Calculated properties

SnHgSTe (space group R3m) | DFT (LDA) | average volume per atom 31.9 Å³ per atom
Co9Cu (space group Amm2) | PET-OMat-S (machine-learned potential) | average volume per atom 10.9 Å³ per atom
ordered Ge0.5Si0.5O2 (space group Cmmm), -1.5% uniaxial deformation along [100] | rigid-ion Morse (force field) | average volume per atom 8.8 Å³ per atom
HfTaNb2N4 (space group P2/m), at 2.5 GPa | PET-OMAD-S (machine-learned potential) | average volume per atom 10.6 Å³ per atom
L12 Ni3Ge (space group Pm-3m), at 4 GPa | AM05 | average volume per atom 10.8 Å³ per atom
SiO2 (space group Fddd), +0.5% uniaxial deformation along [100] | DFT-PBEsol | average volume per atom 13.9 Å³ per atom [experiment: unstrained SiO2 (P3121): volume 12.62 Å³/atom (diffraction)]
W2S3Se (space group P-3m1) | GFN1-xTB (tight binding) | average volume per atom 17.5 Å³ per atom
anatase TiO2 (space group I41/amd), +1% uniaxial strain along [110] | CHGNet 0.3.0 (machine-learned potential) | average volume per atom 11.7 Å³ per atom [experiment: unstrained TiO2 (I41/amd): volume 12.01 Å³/atom (diffraction)]
Ru (space group Im-3m) | DFT-PBE | average volume per atom 14.2 Å³ per atom [experiment: Ru (P63/mmc): volume 13.57 Å³/atom (diffraction)]
Ti3V2C2N3 (space group R3m) | PET-OMat-S (machine-learned potential) | average volume per atom 9.4 Å³ per atom
PdNi3GeSi (space group Pmma) | MACE-MPA-0 (machine-learned potential) | average volume per atom 12.6 Å³ per atom
Ti (space group P6/mmm), (10-10) plane strained biaxially by +2% | DFT-PBE | average volume per atom 17.6 Å³ per atom [experiment: unstrained Ti (P63/mmc): volume 17.66 Å³/atom (diffraction)]